Zn3GeSb4 (I-42m), neutral Zn vacancy (site 2 of 2), 32-atom cell, from the pure elements; DFT-r2SCAN; defect formation energy 1.61 eV
(10-10)-oriented CaTaN2 surface (No. 166), film thickness 9.1 Å; PET-MAD-S 1.6 (machine-learned potential); E_surf 2.19 J/m²
TiIr2 (Cmmm), (010) surface, 17.7 Å film; optB88-vdW (remark: doubtful: it includes the strain energy of another functional's geometry); E_surf 3.36 J/m²
TaVCrC2 (No. 160); DFT-PBEsol; elastic stiffness coefficient c33 443.4 GPa; elastic stiffness coefficient c44 117.2 GPa; Voigt-Reuss-Hill Poisson ratio ν_VRH 0.288; polycrystalline longitudinal elastic wave velocity vl 6.818 km s⁻¹; aggregate shear-wave velocity VS 3.719 km s⁻¹; Debye temperature from elastic constants 564.5 K
W4Mo (No. 87), neutral missing W atom, 25-atom host supercell, W-rich regime; DFT-HSE06 (remark: doubtful: it includes the strain energy of another functional's geometry); defect formation energy 4.14 eV
MgIrZn, (110) slab, ca. 9 Å thick, outermost magnesium exchanged for indium; DFT-HSE06; calculated band-gap energy 0.00 eV
MnCoO4 (No. 12), nanosheet, 3-layer-thick film; HSE06+D3(BJ); total magnetic moment per atom 0.67 Bohr magnetons per atom
(010)-oriented PdAu4Al surface (No. 38), film thickness 4.0 Å; DFT-PBEsol; E_surf 1.36 J/m²
Sc4Zn6SiGe (No. 42); vdW-DF3-opt2; ΔEf -0.51 eV per atom
MoSi2-type Ti2Pd (No. 139), La on the Ti site, 1 out of 18; r2SCAN+SOC (remark: doubtful: it includes the strain energy of another functional's geometry); substitution energy 1.84 eV
Hf2TiGe2 (No. 127); HISS; V/N 17.7 Å³/atom
Mo, Na substitutional, 1 out of 32; PET-MAD-S 1.6 (machine-learned potential); substitution energy 2.50 eV
Sr2ZnSb2 (No. 36); PET-MAD-S 1.6+D3(BJ) (machine-learned potential); Hill-averaged shear modulus GH 23.34 GPa; Hill Young's modulus EH 57.60 GPa; Voigt-Reuss-Hill Poisson ratio ν_VRH 0.234; polycrystalline longitudinal elastic wave velocity vl 3.616 km s⁻¹; aggregate shear-wave velocity VS 2.131 km s⁻¹; Debye temperature from elastic constants 223.1 K [experiment: Sr2ZnSb2 (P63/mmc): longitudinal speed of sound = 3.767 km/s (polycrystal, 295 K, ultrasonic pulse), transverse speed of sound = 2.174 km/s (polycrystal, 295 K, ultrasonic pulse), Debye temperature = 227 K (polycrystal, from elastic constants, from room-temperature ultrasonic sound velocities)]
AgSnCl3 (R-3); DFT-r2SCAN; V/N 27.3 Å³/atom
MgSnP (P4/nmm); DFT-HSE06 (remark: doubtful: it includes the strain energy of another functional's geometry); ΔEf -0.34 eV per atom
RhNi3Pt (No. 8); DFT-r2SCAN; electron spin polarization in an energy window around EF -56.81 %; largest local magnetic moment (spin contribution) 0.885 Bohr magnetons; alloy formation enthalpy from the I4/m parent compounds RhNi4 and RhPt4 -47.76 meV atom⁻¹